Calculated properties

r2SCAN+D4 gives Te<sub>2</sub>BrCl (C2/m) a net spin moment of 0.00 Bohr magnetons per atom. r2SCAN+rVV10 predicts that MnAlSb2O6 (P-1) has a volume per atom of 14.4 A^3/atom. r2SCAN meta-GGA gives PuCuSn (Pnma) an E<sub>f</sub> of -0.43 eV atom⁻¹. DFT (PBE) gives LiEu<sub>2</sub>AlO<sub>4</sub> (P2<sub>1</sub>/m) a volume per atom of 13.1 A^3/atom. DFT (PBE) predicts that Zr<sub>5</sub>Sn<sub>3</sub> (P6<sub>3</sub>/mcm) has an E<sub>f</sub> of -0.57 eV atom⁻¹. In the lab, Zr5Sn3 (P63/mcm) shows a formation enthalpy of -569.6 kJ/mol (direct synthesis calorimetry). r2SCAN meta-GGA predicts that Y<sub>2</sub>SnBr<sub>2</sub> (P-3m1) (non-spin-polarized) has an E<sub>f</sub> of -1.55 eV atom⁻¹. r2SCAN meta-GGA predicts that Mn<sub>2</sub>CoAs (I4<sub>1</sub>/amd) has a calculated bandgap of 0.00 eV. HSE06 hybrid DFT predicts that CsK<sub>2</sub>VS<sub>4</sub> (P-4) has a calculated bandgap of 2.63 eV. r2SCAN+U gives LiMgVO4 (Cmcm) an E<sub>f</sub> of -2.67 eV atom⁻¹. DFT (PBE) gives Rh<sub>3</sub>Sn (I4/mmm) an E<sub>f</sub> of -0.26 eV atom⁻¹. r2SCAN meta-GGA predicts that V(PO4)(OH) (C2/c) has a volume per atom of 10.2 A^3/atom. r2SCAN meta-GGA predicts that Li<sub>3</sub>RhCd<sub>3</sub>Ge (Pmm2) has an E<sub>f</sub> of -0.31 eV atom⁻¹. r2SCAN meta-GGA gives delafossite CuCoO<sub>2</sub> an E<sub>f</sub> of -1.11 eV atom⁻¹. HSE06 hybrid DFT gives AuGeP (R3m) a calculated minimum direct energy gap of 1.85 eV. DFT (PBE) predicts that CrHSeS (Imma) has a calculated minimum direct energy gap of 0.24 eV. DFT (PBE) gives BaRhSF (P4/nmm) a density of 6.13 g/cc, an atomisation energy per atom of 4.87 eV atom⁻¹ and a DOS at the Fermi level of 0.75 per eV per atom. r2SCAN+U predicts that CaMnF5 (Immm) has a volume per atom of 14.9 A^3/atom. When CaMnF5 (P2/c) is measured, the volume is 14.28 Å³/atom (293 K, diffraction). r2SCAN meta-GGA predicts that BaPt2 (Fd-3m) has a net spin moment of 0.00 Bohr magnetons per atom. r2SCAN meta-GGA gives ZnVO<sub>2</sub> (R-3m) an E<sub>f</sub> of -1.85 eV atom⁻¹. r2SCAN+U fit to orders gives Mn<sub>2</sub>F<sub>5</sub> (P4/n) a magnon band width W<sub>mag</sub> (fit to spin configurations) of 35 meV, a Weiss temperature θ from a fit to spin-configuration energies of -7 K, a magnon velocity v<sub>m</sub> by energy-mapping analysis of 4.0 km s⁻¹ and a T_N^MF (total-energy mapping) of 198 K. When Mn2F5 (phase not stated) is measured, the Curie-Weiss temperature is -45 K (magnetic susceptibility). r2SCAN meta-GGA gives LuU2N3 (I4/mmm) a volume per atom of 14.2 A^3/atom. HSE06 hybrid DFT gives Ho<sub>2</sub>(BF<sub>4</sub>)<sub>3</sub>F<sub>3</sub> (Pc) an E<sub>f</sub> of -3.50 eV atom⁻¹. r2SCAN meta-GGA predicts that LaAuAs2 (P21/m) has a density of 8.82 g/cc, an energy above the convex hull of competing phases of 4 meV/atom, an atomisation energy per atom of 4.21 eV atom⁻¹ and a DOS at the Fermi level of 0.10 per eV per atom. DFT (PBE) predicts that SrAlGeH (P3m1) has a volume per atom of 19.6 A^3/atom.